Calculated properties

1. w-BN: DFT-LDA calculated E$_{g}$^dir 8.118 eV; vs measured: BN (hexagonal (layered), P63/mmc): smallest direct gap = 6.42 eV (film, 300 K, photocurrent excitation spectroscopy)
2. O3-NaScO2 (R-3m): PW91 calculated E$_{g}$^dir 4.690 eV
3. AlIn$_{3}$N$_{4}$ (R$\bar{3}$m): PBE0 calculated E$_{g}$^dir 2.575 eV
4. zinc-blende AlAs (F-43m), +0.8% uniaxial strain along [001]: GW (G0W0@PBE) calculated E$_{g}$^dir 2.910 eV; vs measured: unstrained AlAs (F-43m): smallest direct gap = 2.9 eV (300 K)
5. Bi$_{2}$Mg$_{2}$Sr (P$\bar{3}$m1), on the lattice of CaMg2Bi2: GGA-PBEsol calculated E$_{g}$^dir 0.638 eV
6. MgZnO2 (P-6m2), -1% biaxial strain in the (0001) plane: WC calculated E$_{g}$^dir 1.945 eV; vs measured: MgZnO2 (alloy, P63mc): band gap = 4.5 eV (film)
7. B$_{2}$NP (P3m1), +1.5% biaxial strain in the (0001) plane: GW (G0W0@PBE) calculated E$_{g}$^dir 1.783 eV
8. B3 OZn, +1.5% biaxial strain in the (001) plane, other dimensions held: GGA-PBEsol calculated E$_{g}$^dir 0.512 eV; vs measured: unstrained OZn (zinc blende, F-43m): band gap = 3.27 eV
9. InN$_{2}$Sc (P4/mmm): HSE calculated E$_{g}$^dir 1.931 eV
10. AlN, +2% biaxial strain in the (0001) plane: DFT-LDA calculated E$_{g}$^dir 3.951 eV; vs measured: unstrained AlN (2H, P63mc): band gap = 6.2 eV (direct)
11. BGaP$_{2}$ (P$\bar{4}$m2), +1% biaxial strain in the (001) plane: HSE06@PBE calculated E$_{g}$^dir 1.414 eV
12. rock-salt SrTe, +3.6% biaxial strain in the (111) plane, other dimensions held: GW (G0W0@PBE) calculated E$_{g}$^dir 3.690 eV; vs measured: unstrained SrTe (Fm-3m): smallest direct gap = 3.6 eV (optical spectroscopy)
13. AlInP$_{2}$ (P$\bar{4}$m2): GLLB-SC calculated E$_{g}$^dir 2.889 eV; vs measured: In0.5Al0.5P (zincblende random alloy, F-43m): smallest direct gap = 2.6 eV (film, low-temperature optical absorption)
14. C$_{2}$K$_{2}$Pd (P$\bar{3}$m1), +1.5% uniaxial strain along [0001], other dimensions held: GLLB-SC calculated E$_{g}$^dir 3.387 eV; vs measured: unstrained C2K2Pd (P-3m1): smallest direct gap = 2.55 eV (powder, diffuse reflectance)
15. Ge, at 6 GPa: GGA-PBE calculated E$_{g}$^dir 0.322 eV
16. gamma-CuI: PBEsol0 calculated E$_{g}$^dir 2.748 eV; vs measured: band gap = 2.95 eV (sphalerite, 298 K, direct)
17. AlGaN$_{3}$Sc (I4mm): SCAN calculated E$_{g}$^dir 1.234 eV
18. zinc-blende BP: r²SCAN calculated E$_{g}$^dir 3.647 eV; vs measured: BP (F-43m): smallest direct gap = 4.25 eV (film, photo- and electroreflectance)
19. GaP, at 4 GPa: DFT-LDA calculated E$_{g}$^dir 2.096 eV; vs measured: GaP (zincblende, F-43m) at ambient pressure: smallest direct gap = 2.78 eV (300 K, at zone centre)
20. rock-salt BrCs (Fm$\bar{3}$m): GW (G0W0@PBE) calculated E$_{g}$^dir 6.895 eV; vs measured: BrCs (Pm-3m): band gap = 7.18 eV
21. zinc-blende BeS, at 9 GPa: revPBE calculated E$_{g}$^dir 5.699 eV
22. BeCdSeTe (Pmm2): GW (G0W0@PBE) calculated E$_{g}$^dir 1.891 eV
23. Mg$_{2}$Si (Fm$\bar{3}$m): GW (G0W0@PBE) calculated E$_{g}$^dir 2.377 eV; vs measured: smallest direct gap = 2.17 eV
24. cubic GeMg$_{2}$, on the lattice of Mg2Si: GGA-PBEsol (remark: doubtful: the gap is so narrow that the bands may be crossed or inverted) calculated E$_{g}$^dir 1.144 eV; vs measured: unstrained GeMg2 (fluorite, Fm-3m): smallest direct gap = 1.6 eV (Γ15 to Γ1 transition, from optical spectra)